Computed values

* tetragonal CaO$_{6}$SrZr$_{2}$ in P4/mmm: MACE-MPA-0 (machine-learned potential) formation energy -3.29 eV per atom
* chalcopyrite As$_{2}$MgSi: DFT (LDA) average electron effective mass 0.34 mₑ
* monoclinic AlIn$_{3}$N$_{4}$ in C2/m: WC (remark: doubtful: it includes the strain energy of another functional's geometry) formation energy -0.30 eV per atom
* Ga6N5P in Cm, +1.5% uniaxial strain along [010]: GFN1-xTB (tight binding) strain energy E$_{s}$ 1.288 meV per atom, uniaxial stress σ (positive in tension) 1.903 GPa
* MoCr2Si6 in C222, -1.6% biaxial strain in the (001) plane: DFT-PBE calculated bandgap energy 0.27 eV
* trigonal GaInP$_{2}$ in P3m1: DFT-PBEsol average volume per atom 22.7 Å^3/atom
* trigonal HNa$_{2}$ in P-3m1: DFT (LDA) DOS within ~0.2 eV of E$_{F}$ 0.175 states/eV per atom, Fermi velocity averaged over the Fermi surface 7.628 10⁵ m/s
* monoclinic Pd$_{2}$PtSi$_{4}$Ti in Pm, +6.75% shear strain between [010] and [001]: DFT-PBEsol calculated bandgap energy 0.00 eV
* MoSe$_{2}$, atomically thin sheet: WC calculated bandgap energy 1.55 eV
* beta-Si3N4 in P63/m, +0.8% uniaxial strain along [0001]: MACE-MPA-0 (machine-learned potential) strain energy E$_{s}$ 0.939 meV per atom, uniaxial stress σ (positive in tension) 3.533 GPa
* rhombohedral CrO$_{3}$Sc in R3c, spins ferromagnetic: PBE+U largest local magnetic moment (spin contribution) 2.465 Bohr magnetons [expt.: CrO3Sc (Pnma): ordered moment 2.7 μB (for Cr, 1.5 K, neutron powder diffraction)]
* rhombohedral CoNi$_{3}$ in R-3m, +3% biaxial strain in the (0001) plane: EAM (force field) average volume per atom 11.6 Å^3/atom
* ZrSiO4 in P-4m2: DFT-PBEsol mass density 5.062 g/cm^3, mean NN distance 1.882 Å, a 3.319 Å, lattice parameter c 5.459 Å, average of the 4 shortest interatomic distances from the Si site 1.817 Å [expt.: ZrSiO4 (zircon, I41/amd): density 4.68 g/cm³ (theoretical density)]
* hexagonal MoNbSe$_{4}$ in P-6m2, -2.4% biaxial strain in the (0001) plane: rev-vdW-DF2 average volume per atom 20.4 Å^3/atom
* WGeSi in Cm: DFT-PBEsol a 8.632 Å, cell length b 3.257 Å, lattice parameter c 12.64 Å, mass density 11.13 g/cm^3, mean NN distance 2.620 Å, cell angle beta (conventional cell) 107.1 deg
* monoclinic AgAu$_{3}$In$_{2}$ in C2/m: DFT-PBEsol average of the 8 shortest interatomic distances from the Ag site 2.988 Å